First-principles data

compound  symmetry  system  experiment  theory  volume [Å³/atom]
Ta2NiP  Pmn21  -  -  r2SCAN  14.3
Ni<sub>2</sub>FeOF<sub>5</sub>  P-42<sub>1</sub>m, #113  -  -  r2SCAN+U  11.1
LiRhIrSb  P4/nmm  no spin  -  r2SCAN  14.5
Cr<sub>3</sub>Se<sub>4</sub>  C2/m, #12  -  -  PBE  19.0
HgHfF<sub>6</sub>  R-3, #148  -  -  HSE06  19.8
KAlSe<sub>2</sub>  I-42d, #122  -  -  r2SCAN+rVV10  27.9
Bi<sub>2</sub>FeSe<sub>4</sub>  C2/m, #12  -  -  r2SCAN  26.5
Ba<sub>2</sub>ScVO<sub>6</sub>  Cmc2<sub>1</sub>, #36  -  -  r2SCAN+rVV10  16.6
K<sub>2</sub>CrP<sub>2</sub>  Ibam, #72  -  -  r2SCAN+rVV10  26.6
Rb<sub>3</sub>TiCl<sub>2</sub>F<sub>4</sub>  P4/mmm, #123  -  -  r2SCAN  22.3
KAlICl<sub>3</sub>  Pna2<sub>1</sub>, #33  -  -  r2SCAN  34.4
BaPa<sub>2</sub>O<sub>6</sub>  R-3m, #166  -  -  r2SCAN  15.0
BaSc2O4  P21/m  -  BaSc2O4 (C2/c): volume 14.05 Å³/atom (diffraction)  PBE  15.7
LaNi<sub>2</sub>P<sub>2</sub>  I4/mmm, #139  -  volume 15.47 Å³/atom (diffraction)  r2SCAN  16.0
Tm<sub>6</sub>TlIn  Fm-3m, #225  -  -  r2SCAN  27.0
CsBaCl<sub>3</sub>  Pnma, #62  -  -  r2SCAN+rVV10  38.8
TiI₂F₂  Immm, orthorhombic  no spin  -  r2SCAN+D4  27.4
LuHfIrZn  P4/nmm  -  -  r2SCAN  18.8
LaRh4P12  Im-3  -  -  PBE  15.8
Ca2ThO4  Pbam  -  -  r2SCAN+rVV10  14.9
Ni3FeO4  I4/mmm  -  -  r2SCAN+rVV10  9.3
NbNi5Te2  I4/mmm  -  -  r2SCAN+rVV10  16.7
RbBiIn<sub>2</sub>O<sub>6</sub>  P6<sub>3</sub>/m, #176  -  -  r2SCAN  18.9
HoTm<sub>3</sub>O<sub>6</sub>  R-3, #148  -  -  PBE  14.6